formula & symmetry & theory & result & measured \\
\hline
Ca2GeS3 & Immm & DFT-r2SCAN & quadrupole coupling size (Ge) 4.32 MHz; highest NQR line (Ge) 0.698 MHz & - \\
PdSc3Te2Zr3 & P-62m & DFT-r2SCAN & interband ε2 (3 eV) 12; interband ε2 (5 eV) 9.8 & - \\
Cu2SeS & P-4m2 & DFT-r2SCAN & formation energy -0.24 eV/atom & - \\
La2N6SrTa2 & I4/mmm & DFT-r2SCAN & nearest neighbours (Ta–N) 1.91 Å; nearest neighbours (La–N) 2.50 Å; nearest neighbours (Sr–N) 2.74 Å & - \\
BaGa3Mg5 & Cmcm & DFT-r2SCAN & interband ε2 (0.5 eV) 81; interband ε2 (0.75 eV) 50; interband ε2 (1 eV) 38; interband ε2 (1.25 eV) 24; interband ε2 (1.5 eV) 24; interband ε2 (2 eV) 22 & - \\
C12H20O4 & P2_1 & r2SCAN+rVV10 & gap slope with pressure 135 meV/GPa; computed gap slope with log volume -1.63 eV; computed least direct gap slope with log volume -1.86 eV; hydrostatic bulk modulus 12.1 GPa & - \\
half-Heusler AsLiZn & F-43m & DFT-r2SCAN & mean electron effective mass 0.10 m_e & - \\
GeHfPd2 & Cmcm & DFT-r2SCAN & electrons per atom (filled shells, Pd 4d) 9.2; band centre from the Fermi level (filled shells, Pd 4d) -3.89 eV; electrons per atom (filled shells, Hf 5d) 2.9; band centre from the Fermi level (filled shells, Hf 5d) -2.84 eV; electrons per atom (filled shells, Ge 4s) 1.4; band centre from the Fermi level (filled shells, Ge 4s) -9.63 eV & - \\
Ge13Pt4Y3 & R3c & DFT-r2SCAN & states at Fermi level with spin-orbit coupling 0.27 per eV per atom & - \\
Ba2N8Np3Sr & R3m & DFT-r2SCAN & electron mass (in the ab plane) 3.1 m_e; electron mass (along c) 34 m_e & - \\
Fe6Ge6Mg & P6/mmm & DFT-r2SCAN & largest spin moment within a sphere 2.49 μB; best other order less best altermagnet -291 meV per magnetic atom & ordered moment 1.59 μB (for Fe, powder neutron diffraction) \\
Gd3WB7 & Cmcm & DFT-r2SCAN & states at the Fermi level per eV per atom of its element (Gd 5d) 0.26; states at the Fermi level per eV per atom of its element (Gd 4f) 0.021; states at the Fermi level per eV per atom of its element (W 5d) 0.42; states at the Fermi level per eV per atom of its element (B 2p) 0.078 & - \\
FrNbTe3 & P6_3mc & r2SCAN+rVV10 & mean Bader charge (Fr) 0.79 e; mean Bader charge (Nb) 1.35 e; mean Bader charge (Te) -0.71 e & - \\
B2Mg5O10Sn & C2/m & DFT-r2SCAN & mean Bader basin volume (Mg) 4.6 Å³; mean Bader basin volume (Sn) 9.7 Å³; mean Bader basin volume (B) 1.6 Å³; mean Bader basin volume (O) 14.1 Å³ & - \\
BaBr6PbSn & P4_2nm & r2SCAN+rVV10 & mean Bader charge (Ba) 1.57 e; mean Bader charge (Pb) 1.23 e; mean Bader charge (Sn) 1.24 e; mean Bader charge (Br) -0.67 e & - \\
CrCm2O6 & C2/c & DFT-r2SCAN & sizes of spin moments (with spin-orbit coupling, Cm) 6.17 μB & - \\